orthorhombic iron dinitride (No. 58)
functional: SevenNet-l3i5 (machine-learned potential)
remark: without LO-TO splitting
highest zone-center phonon: 1298 cm⁻¹

rock-salt cadmium sulfide, (111)-plane biaxial strain: +1%
functional: PBEsol on HSE06 bands with spin–orbit coupling
remark: doubtful
electron mobility at 300 K (mean over directions): 187.7 cm²/(V s)
electron mobility at 300 K (in the strained plane, on average): 189.3 cm²/(V s)
electron mobility at 300 K (normal to the strained plane): 184.5 cm²/(V s)
hole mobility at 300 K (mean over directions): 25.38 cm²/(V s)
hole mobility at 300 K (in the strained plane, on average): 21.40 cm²/(V s)
hole mobility at 300 K (normal to the strained plane): 33.34 cm²/(V s)
experimental value: unstrained CdS (P63mc): electron mobility = 0.03 m²/(V s), or 300 cm²/(V s) (300 K, drift mobility, intrinsic), hole mobility = 0.005 m²/(V s) (300 K, pure)

CsK3Ag2As2 (Pm)
functional: HLE16
electron effective mass: 0.36 electron masses

bct silicon (No. 139), pressurized to 6 GPa
functional: SCC-DFTB (tight binding)
volume: 20.3 Å³ per atom
experimental value: Si (Fd-3m) at ambient pressure: volume = 20.02 Å³/atom (300 K, diffraction)

tetragonal Cd2Tl3Cl7 (No. 139)
functional: r2SCAN
electron effective mass: 0.50 electron masses

tetragonal AgNb8 (No. 139), (001)-plane biaxial strain: -0.5%
functional: r2SCAN
volume: 17.9 Å³ per atom

orthorhombic Sn2Si4GeC (No. 35)
functional: r2SCAN
density of states within about 0.4 eV of the Fermi level: 0.114 states/eV per atom
highest zone-centre vibration of the computed cell: 549.4 cm⁻¹
energy of mixing from Sn2Si5C and Sn2Ge5C in the Cmm2 structure: -9.956 meV/atom

rhombohedral Al5NP4 (No. 160)
functional: PET-OMAD-S+D3(BJ) (machine-learned potential)
formation energy: -0.52 eV per atom

tetragonal AlCuBe2Te4 (No. 121), pressurized to 1.5 GPa
functional: HISS
lowest optical phonon at the zone centre (negative if imaginary): 80.60 cm⁻¹

gamma-titanium aluminide
functional: LDA
remark: without LO-TO splitting
highest zone-center phonon: 319 cm⁻¹

Rh2CuGe (Fm-3m)
functional: PBEsol
remark: without LO-TO splitting
highest zone-center phonon: 233 cm⁻¹

CdSnO3 (C2/m)
functional: rVV10
remark: without LO-TO splitting
highest zone-center phonon: 627 cm⁻¹